Computed values

| Compound | Symmetry | Case | Functional | Volume [Å³/atom] | observed |
|---|---|---|---|---|---|
| TmNb2Fe9 | R-3m | - | r2SCAN | 13.9 | - |
| La7GaTi8Sb8O48 | P312 | - | PBEsol | 12.9 | - |
| CrMo2 | Cmcm | - | r2SCAN | 14.5 | - |
| BiIO3Te | P2_1/c | - | r2SCAN+D4 | 21.1 | BiIO3Te (P4/nmm): volume 19.68 Å³/atom (293 K, diffraction) |
| Cu2CdO4 | I41/a | - | r2SCAN+U | 10.7 | - |
| AlY3Zn2 | P-3m1 | - | r2SCAN+rVV10 | 22.7 | - |
| Ag2BGaS4 | I-4 | - | r2SCAN+rVV10 | 18.5 | - |
| LaPtSr2 | P4/nmm | - | revTPSS | 40.4 | - |
| Cu2Ge2Ho | I4/mmm | - | r2SCAN | 16.5 | - |
| CoPZr2 | P2_1/m | - | PBEsol | 16.2 | - |
| Zr15TiSi16 | Cm | - | r2SCAN | 17.5 | - |
| scandium oxide (Sc2O3) | R-3c | - | r2SCAN | 11.7 | Sc2O3 (Ia-3): volume 11.96 Å³/atom (diffraction) |
| GaO3Sc | P6_3cm | - | HSE06 | 10.9 | - |
| Bi10Ca11 | I4/mmm | - | r2SCAN+rVV10 | 31.4 | - |
| orthorhombic perovskite strontium zirconate | Pnma | - | HSE06 | 13.8 | volume 13.79 Å³/atom (diffraction) |
| Li2CaGd3Ru2O12 | P1 | - | r2SCAN | 11.4 | - |
| Au3I8Rb3 | C2/c | - | r2SCAN+rVV10 | 38.6 | - |
| KAlSb4 | Pnma | - | r2SCAN+rVV10 | 32.8 | - |
| alpha-zinc phosphate | C2/c | - | HSE06 | 13.4 | volume 12.80 Å³/atom (diffraction) |
| RhSc3 | P6_3/mmc | without spin polarization | r2SCAN+rVV10 | 19.7 | - |
| rocksalt europium monoxide | - | - | r2SCAN | 16.1 | volume 17.01 Å³/atom (diffraction) |
| AsBi31Ca16O64 | Cm | - | r2SCAN+rVV10 | 16.9 | - |
| lithium calcium silicate (Li2CaSiO4) | Pmn2_1 | - | r2SCAN+rVV10 | 10.6 | Li2CaSiO4 (I-42m): volume 10.33 Å³/atom (diffraction) |
| Fe5Ni3 | P4/mmm | - | r2SCAN | 11.4 | - |